{"compound": "MoTiC₂", "space_group": "R-3m", "system": "on the lattice of MoVC2", "method": "DFT-LDA", "density of states within about 0.2 eV of the Fermi energy [states/eV per atom]": 0.321, "Fermi-surface average of vF [10⁵ m/s]": 5.504}
{"compound": "L12 YPt₃", "space_group": "Pm-3m", "method": "DFT-LDA", "density of states within about 0.2 eV of the Fermi energy [states/eV per atom]": 0.658, "Fermi-surface average of vF [10⁵ m/s]": 4.268}
{"compound": "TiMo", "space_group": "Cmme", "method": "revPBE", "density of states within about 0.2 eV of the Fermi energy [states/eV per atom]": 1.425, "Fermi-surface average of vF [10⁵ m/s]": 2.856}
{"compound": "fluorite-type PtAl₂", "space_group": "Fm-3m", "method": "r²SCAN", "density of states within about 0.2 eV of the Fermi energy [states/eV per atom]": 0.375, "Fermi-surface average of vF [10⁵ m/s]": 10.37}
{"compound": "ScSe", "space_group": "Fm-3m", "system": "on the lattice of ScS", "method": "RPBE", "density of states within about 0.2 eV of the Fermi energy [states/eV per atom]": 0.530, "Fermi-surface average of vF [10⁵ m/s]": 7.246, "ħω_p (directional average) [eV]": 6.447, "bulk resistivity × MFP, directional mean [10⁻¹⁶ Ω m²]": 9.037}
{"compound": "YCdGe", "space_group": "P6₃/mmc", "method": "GGA-PBEsol", "density of states within about 0.2 eV of the Fermi energy [states/eV per atom]": 0.469}
{"compound": "PtCu₃", "space_group": "Pm-3m", "system": "at 6 GPa", "method": "PW91", "remark": "doubtful", "density of states within about 0.2 eV of the Fermi energy [states/eV per atom]": 0.427, "Fermi-surface average of vF [10⁵ m/s]": 5.541}
{"compound": "TaRuRhAl", "space_group": "P4mm", "method": "DFT-LDA", "density of states within about 0.2 eV of the Fermi energy [states/eV per atom]": 0.602, "Fermi-surface average of vF [10⁵ m/s]": 4.316}
{"compound": "A15 Mo₃Si", "space_group": "Pm-3n", "system": "on the lattice of Mo3Ge", "method": "GGA-PBEsol", "density of states within about 0.2 eV of the Fermi energy [states/eV per atom]": 0.506}
{"compound": "ordered W₀.₇₅Mo₀.₂₅", "space_group": "Pm-3m", "method": "GGA-PBEsol", "density of states within about 0.2 eV of the Fermi energy [states/eV per atom]": 1.245, "Fermi-surface average of vF [10⁵ m/s]": 4.391}
{"compound": "HfZr₂TiN₄", "space_group": "I-4m2", "method": "r²SCAN", "density of states within about 0.2 eV of the Fermi energy [states/eV per atom]": 0.363, "isotropic shear modulus μ (Hill approximation) [GPa]": 167.0, "Young's modulus E in the Hill approximation [GPa]": 415.6, "elastic modulus C11 [GPa]": 571.1, "elastic modulus C12 [GPa]": 119.5, "elastic modulus C13 [GPa]": 120.7}
{"compound": "fcc Pd", "system": "at 4 GPa", "experiment": "Pd (Fm-3m) at ambient pressure: plasma energy = 6.5 eV (crystalline, Drude range up to 0.16 eV, damping 0.16 eV, optical)", "method": "WC", "density of states within about 0.2 eV of the Fermi energy [states/eV per atom]": 2.090, "Fermi-surface average of vF [10⁵ m/s]": 3.034, "ħω_p (directional average) [eV]": 7.604, "bulk resistivity × MFP, directional mean [10⁻¹⁶ Ω m²]": 4.015}
{"compound": "InAlPSb", "space_group": "P3m1", "system": "on the lattice of GaAlPSb", "method": "GGA-PBEsol", "density of states within about 0.2 eV of the Fermi energy [states/eV per atom]": 0.157, "Fermi-surface average of vF [10⁵ m/s]": 3.355}
{"compound": "fcc Ti", "method": "r²SCAN", "density of states within about 0.2 eV of the Fermi energy [states/eV per atom]": 1.557, "Fermi-surface average of vF [10⁵ m/s]": 3.490}
{"compound": "TaNbSi", "space_group": "P3m1", "method": "WC", "density of states within about 0.2 eV of the Fermi energy [states/eV per atom]": 0.485, "Fermi-surface average of vF [10⁵ m/s]": 5.402}
{"compound": "NiSi", "space_group": "Pnma", "system": "on the lattice of PtSi", "method": "r²SCAN", "density of states within about 0.2 eV of the Fermi energy [states/eV per atom]": 0.311}
{"compound": "CV2", "space_group": "P-3m1", "method": "GGA-PBEsol", "density of states within about 0.2 eV of the Fermi energy [states/eV per atom]": 0.533, "Fermi-surface average of vF [10⁵ m/s]": 2.229, "ħω_p (directional average) [eV]": 2.476, "Drude ħω_p (ab-plane component) [eV]": 2.436, "free-carrier plasma energy in the c direction [eV]": 2.554, "bulk resistivity × MFP, directional mean [10⁻¹⁶ Ω m²]": 23.57}
{"compound": "MoSi2-type Ti₂Pd", "space_group": "I4/mmm", "system": "-1.5% biaxial strain in the (001) plane", "method": "LDA (VWN)", "density of states within about 0.2 eV of the Fermi energy [states/eV per atom]": 0.680, "Fermi-surface average of vF [10⁵ m/s]": 3.888}
{"compound": "HfMoN₂", "space_group": "P-6m2", "method": "PBE+SOC", "density of states within about 0.2 eV of the Fermi energy [states/eV per atom]": 0.615, "Fermi-surface average of vF [10⁵ m/s]": 2.716}
{"compound": "TiAl", "space_group": "P2/m", "experiment": "TiAl (P4/mmm): Young's modulus = 176 GPa; TiAl (γ, P4/mmm): shear modulus = 70.1 GPa, Poisson's ratio = 0.238", "method": "GGA-PBEsol", "density of states within about 0.2 eV of the Fermi energy [states/eV per atom]": 0.707, "isotropic shear modulus μ (Hill approximation) [GPa]": 62.71, "Young's modulus E in the Hill approximation [GPa]": 159.8, "isotropic Poisson ratio (VRH)": 0.274, "longitudinal sound velocity vl (polycrystalline) [km s⁻¹]": 7.179, "transverse elastic wave velocity in the polycrystal [km s⁻¹]": 4.006}
{"compound": "W5Ti3", "space_group": "R32", "method": "GGA-PBE", "density of states within about 0.2 eV of the Fermi energy [states/eV per atom]": 1.093}
{"compound": "MoB₂", "space_group": "P6/mmm", "system": "on the lattice of VB2", "method": "GGA-PBEsol", "density of states within about 0.2 eV of the Fermi energy [states/eV per atom]": 0.394, "Fermi-surface average of vF [10⁵ m/s]": 7.582, "elastic modulus C11 [GPa]": 830.3, "elastic modulus C12 [GPa]": 301.8, "elastic modulus C13 [GPa]": 390.3, "elastic modulus C33 [GPa]": 743.3}
{"compound": "hcp Zn", "space_group": "P6₃/mmc", "system": "at 8 GPa", "method": "GGA-PBE", "density of states within about 0.2 eV of the Fermi energy [states/eV per atom]": 0.194}
{"compound": "HfTiC", "space_group": "R3m", "method": "PW91", "density of states within about 0.2 eV of the Fermi energy [states/eV per atom]": 0.583, "Fermi-surface average of vF [10⁵ m/s]": 3.225, "ħω_p (directional average) [eV]": 3.742, "Drude ħω_p (ab-plane component) [eV]": 4.018, "free-carrier plasma energy in the c direction [eV]": 3.119, "bulk resistivity × MFP, directional mean [10⁻¹⁶ Ω m²]": 13.24}
{"compound": "HfZr₂C₃", "space_group": "I4/mmm", "method": "r²SCAN", "density of states within about 0.2 eV of the Fermi energy [states/eV per atom]": 0.119}
{"compound": "In2NP", "space_group": "R3m", "method": "GGA-PBE", "density of states within about 0.2 eV of the Fermi energy [states/eV per atom]": 0.120}
{"compound": "LaIn₂", "space_group": "P6₃/mmc", "method": "DFT-LDA", "density of states within about 0.2 eV of the Fermi energy [states/eV per atom]": 0.667}
{"compound": "TiAlN2", "space_group": "P-4m2", "experiment": "Ti0.5Al0.5N (alloy): Young's modulus = 450 GPa (film, sputtered coating, approximate value, residual stress -1.5 GPa)", "method": "GGA-PBE", "density of states within about 0.2 eV of the Fermi energy [states/eV per atom]": 0.596, "Fermi-surface average of vF [10⁵ m/s]": 2.915, "isotropic shear modulus μ (Hill approximation) [GPa]": 82.90, "Young's modulus E in the Hill approximation [GPa]": 217.1, "elastic modulus C11 [GPa]": 329.2, "elastic modulus C12 [GPa]": 94.22}
{"compound": "LaAuSb₂", "space_group": "P4/nmm", "method": "GGA-PBE", "remark": "doubtful: the k-mesh, or the interpolation on it, may be too coarse", "density of states within about 0.2 eV of the Fermi energy [states/eV per atom]": 0.320}
{"compound": "body-centered cubic Li", "system": "+0.8% biaxial strain in the (001) plane", "experiment": "unstrained Li (Im-3m): plasma energy = 6.4 eV (by fitting optical data), plasma energy = 6.4 eV (Drude fit to optical data)", "method": "r²SCAN", "density of states within about 0.2 eV of the Fermi energy [states/eV per atom]": 0.436, "Fermi-surface average of vF [10⁵ m/s]": 9.292, "ħω_p (directional average) [eV]": 6.974, "Drude ħω_p (ab-plane component) [eV]": 6.963, "free-carrier plasma energy in the c direction [eV]": 6.998, "bulk resistivity × MFP, directional mean [10⁻¹⁶ Ω m²]": 9.625}
{"compound": "zinc blende Sn₀.₅Ge₀.₅", "system": "+1.6% biaxial strain in the (001) plane, other dimensions held", "method": "r²SCAN+D3(BJ)", "density of states within about 0.2 eV of the Fermi energy [states/eV per atom]": 0.017, "strain energy per atom [meV/atom]": 5.561, "⟨σ∥⟩ (tension positive) [GPa]": 1.933}
{"compound": "Au₃Pb", "space_group": "Pm-3m", "system": "on the lattice of Pd3Pb", "method": "GGA-PBEsol", "density of states within about 0.2 eV of the Fermi energy [states/eV per atom]": 0.324}